With TPSS, we obtain for dhcp gold (remark: doubtful: the k-mesh, or the interpolation on it, may be too coarse) an electronic density of states near the Fermi level (within about 0.2 eV) of 0.291 states/eV per atom.

With DFT-PBE, we obtain for hexagonal Ti₃Co₃GeSi₂ (P6̄2m) (pressure: 3 GPa) an electronic density of states near the Fermi level (within about 0.2 eV) of 0.750 states/eV per atom.

Calculations on hexagonal MoCrC₂ (P6₃/mmc) (ε_biax = -0.5% in the (0001) plane) with DFT-PBEsol (remark: doubtful: the average over energy may be far from the value at the Fermi level itself, and can even change the other way) yield an electronic density of states near the Fermi level (within about 0.2 eV) of 0.310 states/eV per atom.

Calculations on hexagonal IrRu₂Co (P6̄m2) with DFT (LDA) yield an electronic density of states near the Fermi level (within about 0.2 eV) of 0.998 states/eV per atom, a DOS spin polarization near EF of 3.85 % and a largest local magnetic moment (spin contribution) of 0.954 μB.

Calculations on trigonal TaMoSe₃Te (P3m1) with DFT (LDA) yield an electronic density of states near the Fermi level (within about 0.2 eV) of 0.603 states/eV per atom.

Calculations on trigonal Pd₂In₃ (P3̄m1) with DFT-PBE (remark: doubtful: the average over energy may be far from the value at the Fermi level itself, and can even change the other way) yield an electronic density of states near the Fermi level (within about 0.2 eV) of 0.310 states/eV per atom.

Calculations on cubic NiGeC (F4̄3m) with DFT-r2SCAN yield an electronic density of states near the Fermi level (within about 0.2 eV) of 0.364 states/eV per atom and a mean magnitude of the group velocity on the Fermi surface of 5.634 10⁵ m/s.

Calculations on V6AsN2 (P312) (on the lattice of V6PN2) with DFT (LDA) yield an electronic density of states near the Fermi level (within about 0.2 eV) of 0.734 states/eV per atom.

Calculations on FeTe (P63/mmc) with WC yield an electronic density of states near the Fermi level (within about 0.2 eV) of 1.128 states/eV per atom, a mean magnitude of the group velocity on the Fermi surface of 2.737 10⁵ m/s, a DOS spin polarization near EF of -44.56 % and a largest local magnetic moment (spin contribution) of 2.307 μB. In experiments on FeTe (P4/nmm), the ordered moment is 2 μB (for Fe, approximate value, slight excess Fe, neutron diffraction).

Calculations on hexagonal barium disilicide (P6/mmm) with PBE+D3(BJ) yield an electronic density of states near the Fermi level (within about 0.2 eV) of 0.582 states/eV per atom and a mean magnitude of the group velocity on the Fermi surface of 5.415 10⁵ m/s.

With MS2, we obtain for rhombohedral Sc₄RuZnGa₂ (R3̄m) (-2.25% [0001] uniaxial strain) an electronic density of states near the Fermi level (within about 0.2 eV) of 0.450 states/eV per atom.

Calculations on trigonal MnFe₂ (P3̄m1) (ε_biax = -4.5% in the (0001) plane) with DFT-r2SCAN yield an electronic density of states near the Fermi level (within about 0.2 eV) of 1.521 states/eV per atom, a mean magnitude of the group velocity on the Fermi surface of 3.112 10⁵ m/s, an elastic strain energy of 104.9 meV per atom and a mean in-plane stress σ∥ (positive = tensile) of -40.14 GPa.

Calculations on Ba2TiRuO6 (P4/mmm) (at 2 GPa) with DFT-PBE yield an electronic density of states near the Fermi level (within about 0.2 eV) of 0.376 states/eV per atom and a DOS spin polarization near EF of 18.06 %.

With DFT-PBEsol, we obtain for rock-salt HgS (Fm-3m) (at 2 GPa) an electronic density of states near the Fermi level (within about 0.2 eV) of 0.471 states/eV per atom and a mean magnitude of the group velocity on the Fermi surface of 5.546 10⁵ m/s.

Calculations on tetragonal Y₃V₃Tl₂C₂ (P4̄m2) with DFT-PBE (remark: doubtful) yield an electronic density of states near the Fermi level (within about 0.2 eV) of 0.567 states/eV per atom, a DOS spin polarization near EF of 11.63 % and a largest local magnetic moment (spin contribution) of 1.661 μB.

Calculations on hexagonal Ag₃In (P6̄m2) with WC yield an electronic density of states near the Fermi level (within about 0.2 eV) of 0.267 states/eV per atom and a mean magnitude of the group velocity on the Fermi surface of 11.32 10⁵ m/s.

With DFT-r2SCAN, we obtain for PbZnSe2 (I4/mcm) (on the lattice of PbZnTe2) (remark: doubtful) an electronic density of states near the Fermi level (within about 0.2 eV) of 0.068 states/eV per atom.

With DFT-r2SCAN, we obtain for monoclinic TiPtPd₂Si₄ (Pm) (remark: doubtful: it relaxed to a cell whose proportions differ from the given one's by over 8%) an electronic density of states near the Fermi level (within about 0.2 eV) of 0.509 states/eV per atom.

Calculations on tetragonal Sr₂PH (P4/mmm) with DFT-PBEsol yield an electronic density of states near the Fermi level (within about 0.2 eV) of 0.060 states/eV per atom.

With SCAN, we obtain for monoclinic Sb₄P₃Cl₃ (Cm) an electronic density of states near the Fermi level (within about 0.2 eV) of 0.406 states/eV per atom.

Calculations on cubic scandium nitride (Fm3̄m) (cell parameters taken from NbN) with DFT-PBE yield an electronic density of states near the Fermi level (within about 0.2 eV) of 0.026 states/eV per atom.

With DFT-PBEsol, we obtain for cubic Ba₂FeSnO₆ (Fm3̄m) (remark: doubtful) an electronic density of states near the Fermi level (within about 0.2 eV) of 0.175 states/eV per atom and a DOS spin polarization near EF of 60.61 %.

With DFT-PBE, we obtain for Ir5Ge2Si3 (P4/mmm) (on the lattice of Co5Ge2Si3) an electronic density of states near the Fermi level (within about 0.2 eV) of 0.656 states/eV per atom.

With PW91, we obtain for face-centered cubic cobalt (+0.5% [111] uniaxial strain) an electronic density of states near the Fermi level (within about 0.2 eV) of 1.189 states/eV per atom, a mean magnitude of the group velocity on the Fermi surface of 3.692 10⁵ m/s, a DOS spin polarization near EF of -74.09 % and a largest local magnetic moment (spin contribution) of 1.717 μB. In the lab, Co (cubic close-packed (fcc), nanocrystalline, Fm-3m) shows an ordered moment of 1.8 μB (film, 21.6 nm, for Co, 300 K, SQUID magnetometry).